Simulation summary

C18H28MnN6O2S2 [P-1, triclinic] by r2SCAN+rVV10 -> rigidity modulus 5.3 GPa, Young's modulus of elasticity 14.0 GPa, Poisson's ratio 0.31, ρ 1.45 g/cm^3, bulk modulus under hydrostatic loading 10.9 GPa, universal anisotropy 4.3
Cr2MnIrN [Pmm2] by r²SCAN -> rigidity modulus 102 GPa, Young's modulus of elasticity 256 GPa, Poisson's ratio 0.25, ρ 10.1 g/cm^3, bulk modulus under hydrostatic loading 172 GPa, universal anisotropy 0.06
MgScAlS4 [Imma, orthorhombic] by r²SCAN -> rigidity modulus 41.8 GPa, Young's modulus of elasticity 108 GPa, Poisson's ratio 0.29, ρ 2.66 g/cm^3, bulk modulus under hydrostatic loading 85.2 GPa, universal anisotropy 0.29
CuCoP2O7 [P1, triclinic] by r2SCAN+U -> rigidity modulus 36.7 GPa, Young's modulus of elasticity 97.8 GPa, Poisson's ratio 0.33, ρ 4.08 g/cm^3, bulk modulus under hydrostatic loading 63.7 GPa, universal anisotropy 6.9
tetragonal HfF4 by r²SCAN -> rigidity modulus 63.8 GPa, Young's modulus of elasticity 161 GPa, Poisson's ratio 0.26, ρ 7.11 g/cm^3, bulk modulus under hydrostatic loading 114 GPa, universal anisotropy 2.9; vs experimental value: HfF4 (monoclinic, C2/c): density = 7.13 g/cm³
Ca2Pt6SnB [R-3m, rhombohedral] by r²SCAN -> rigidity modulus 51.5 GPa, Young's modulus of elasticity 137 GPa, Poisson's ratio 0.33, ρ 12.3 g/cm^3, bulk modulus under hydrostatic loading 134 GPa, universal anisotropy 0.50
cubic perovskite AgMgF3 [Pm-3m, cubic] by r²SCAN -> rigidity modulus 44.4 GPa, Young's modulus of elasticity 115 GPa, Poisson's ratio 0.29, ρ 5.25 g/cm^3, bulk modulus under hydrostatic loading 92.9 GPa, universal anisotropy 0.21
Ti5VIr6 [Immm] by r²SCAN -> rigidity modulus 109 GPa, Young's modulus of elasticity 284 GPa, Poisson's ratio 0.31, ρ 13.6 g/cm^3, bulk modulus under hydrostatic loading 245 GPa, universal anisotropy 0.33
InTe [R-3m, rhombohedral] by r2SCAN+rVV10 -> rigidity modulus 13.3 GPa, Young's modulus of elasticity 33.4 GPa, Poisson's ratio 0.26, ρ 5.60 g/cm^3, bulk modulus under hydrostatic loading 21.7 GPa, universal anisotropy 0.76; vs experimental value: InTe (I4/mcm): bulk modulus = 28.7 GPa (high-pressure diffraction); InTe (tetragonal, I4/mcm): density = 6.29 g/cm³
Zn3FeO4 [Amm2] by r2SCAN+U -> rigidity modulus 31.3 GPa, Young's modulus of elasticity 87.5 GPa, Poisson's ratio 0.40, ρ 5.47 g/cm^3, bulk modulus under hydrostatic loading 142 GPa, universal anisotropy 3.4
Sc3HfZr [C2/m, monoclinic] by r²SCAN -> rigidity modulus 36.4 GPa, Young's modulus of elasticity 92.8 GPa, Poisson's ratio 0.27, ρ 5.62 g/cm^3, bulk modulus under hydrostatic loading 68.1 GPa, universal anisotropy 0.80
α-PbF2 [Pnma, orthorhombic] by r²SCAN -> rigidity modulus 17.1 GPa, Young's modulus of elasticity 46.1 GPa, Poisson's ratio 0.35, ρ 8.50 g/cm^3, bulk modulus under hydrostatic loading 51.5 GPa, universal anisotropy 2.1; vs experimental value: density = 8.24 g/cm³ (α, orthorhombic), bulk modulus = 66 GPa (PbCl2 type); PbF2 (phase not stated): Poisson's ratio = 0.335; PbF2 (β, Fm-3m): shear modulus = 22.7 GPa, Young's modulus = 60.6 GPa
ScIr2Zn [P4/mmm, tetragonal] by r²SCAN -> rigidity modulus 92.4 GPa, Young's modulus of elasticity 240 GPa, Poisson's ratio 0.30, ρ 13.7 g/cm^3, bulk modulus under hydrostatic loading 201 GPa, universal anisotropy 0.17
Zr5Zn [P4/mmm, tetragonal] by r²SCAN -> rigidity modulus 34.3 GPa, Young's modulus of elasticity 91.7 GPa, Poisson's ratio 0.34, ρ 6.62 g/cm^3, bulk modulus under hydrostatic loading 92.8 GPa, universal anisotropy 2.4
Tb2O2Te [I4/mmm] by r²SCAN -> rigidity modulus 43.6 GPa, Young's modulus of elasticity 112 GPa, Poisson's ratio 0.29, ρ 8.20 g/cm^3, bulk modulus under hydrostatic loading 85.9 GPa, universal anisotropy 1.5
YC2 [C2/m, monoclinic] by r²SCAN -> rigidity modulus 57.9 GPa, Young's modulus of elasticity 150 GPa, Poisson's ratio 0.29, ρ 4.73 g/cm^3, bulk modulus under hydrostatic loading 120 GPa, universal anisotropy 5.3; vs experimental value: YC2 (tetragonal, I4/mmm): density = 4.53 g/cm³
Co4BP3 [Pm, monoclinic] by r²SCAN -> rigidity modulus 147 GPa, Young's modulus of elasticity 362 GPa, Poisson's ratio 0.23, ρ 6.76 g/cm^3, bulk modulus under hydrostatic loading 225 GPa, universal anisotropy 0.13
LaFeCoP2 [I-4m2, tetragonal] by r²SCAN -> rigidity modulus 82.6 GPa, Young's modulus of elasticity 206 GPa, Poisson's ratio 0.25, ρ 6.63 g/cm^3, bulk modulus under hydrostatic loading 131 GPa, universal anisotropy 0.56
smithsonite (ZnCO3) [R-3c, rhombohedral] by r²SCAN -> rigidity modulus 58.0 GPa, Young's modulus of elasticity 152 GPa, Poisson's ratio 0.31, ρ 4.46 g/cm^3, bulk modulus under hydrostatic loading 130 GPa, universal anisotropy 0.52; vs experimental value: density = 4.3 g/cm³ (smithsonite, single crystal, specific gravity), bulk modulus = 124 GPa
MgZr6In [Pm-3, cubic] by r²SCAN -> rigidity modulus 49.6 GPa, Young's modulus of elasticity 126 GPa, Poisson's ratio 0.27, ρ 6.31 g/cm^3, bulk modulus under hydrostatic loading 92.0 GPa, universal anisotropy 0.27
ScHf2Si2 [P4/mbm, tetragonal] by r²SCAN -> rigidity modulus 92.0 GPa, Young's modulus of elasticity 224 GPa, Poisson's ratio 0.22, ρ 8.36 g/cm^3, bulk modulus under hydrostatic loading 132 GPa, universal anisotropy 0.33
Ca4AgAu3 [Pmm2, orthorhombic] by r²SCAN -> rigidity modulus 19.0 GPa, Young's modulus of elasticity 50.4 GPa, Poisson's ratio 0.33, ρ 6.98 g/cm^3, bulk modulus under hydrostatic loading 48.2 GPa, universal anisotropy 0.46
Li2CeP2 [P-3m1] by r²SCAN -> rigidity modulus 37.4 GPa, Young's modulus of elasticity 92.3 GPa, Poisson's ratio 0.23, ρ 3.61 g/cm^3, bulk modulus under hydrostatic loading 57.4 GPa, universal anisotropy 0.12; vs experimental value: density = 3.41 g/cm³ (anti-Ce2O2S (La2O3) type)
Gd2SCl4 [C2/c, monoclinic] by r²SCAN -> rigidity modulus 22.4 GPa, Young's modulus of elasticity 58.8 GPa, Poisson's ratio 0.31, ρ 4.85 g/cm^3, bulk modulus under hydrostatic loading 50.0 GPa, universal anisotropy 1.0
Pr(HF)(BF4)2F [P2_1/m, monoclinic] by r²SCAN -> rigidity modulus 19.9 GPa, Young's modulus of elasticity 51.5 GPa, Poisson's ratio 0.30, ρ 3.41 g/cm^3, bulk modulus under hydrostatic loading 41.4 GPa, universal anisotropy 1.4
DyOs2Si2 [I4/mmm, tetragonal] by r²SCAN -> rigidity modulus 92.0 GPa, Young's modulus of elasticity 236 GPa, Poisson's ratio 0.28, ρ 12 g/cm^3, bulk modulus under hydrostatic loading 180 GPa, universal anisotropy 0.16
ScIn2 [Cmmm, orthorhombic] by r²SCAN -> rigidity modulus 40.8 GPa, Young's modulus of elasticity 102 GPa, Poisson's ratio 0.25, ρ 6.73 g/cm^3, bulk modulus under hydrostatic loading 68.5 GPa, universal anisotropy 0.07
Pt2AuZn [R-3m, rhombohedral] by r²SCAN -> rigidity modulus 47.0 GPa, Young's modulus of elasticity 131 GPa, Poisson's ratio 0.39, ρ 17.6 g/cm^3, bulk modulus under hydrostatic loading 194 GPa, universal anisotropy 1.2
MgHf3N4 [Pm-3m, cubic] by r²SCAN -> rigidity modulus 191 GPa, Young's modulus of elasticity 460 GPa, Poisson's ratio 0.20, ρ 11.3 g/cm^3, bulk modulus under hydrostatic loading 260 GPa, universal anisotropy 0.05
C10H6F4O4 [P2_1/c, monoclinic] by r2SCAN+rVV10 -> rigidity modulus 5.2 GPa, Young's modulus of elasticity 13.9 GPa, Poisson's ratio 0.34, ρ 1.87 g/cm^3, bulk modulus under hydrostatic loading 13.8 GPa, universal anisotropy 1.6
Ba5P2O2 [Ima2, orthorhombic] by r2SCAN+rVV10 -> rigidity modulus 17.5 GPa, Young's modulus of elasticity 46.3 GPa, Poisson's ratio 0.33, ρ 4.69 g/cm^3, bulk modulus under hydrostatic loading 44.6 GPa, universal anisotropy 0.19
Rb2PaUS6 [Fm-3m, cubic] by r2SCAN+rVV10 -> rigidity modulus 34.5 GPa, Young's modulus of elasticity 88.6 GPa, Poisson's ratio 0.28, ρ 4.88 g/cm^3, bulk modulus under hydrostatic loading 68.5 GPa, universal anisotropy 1.9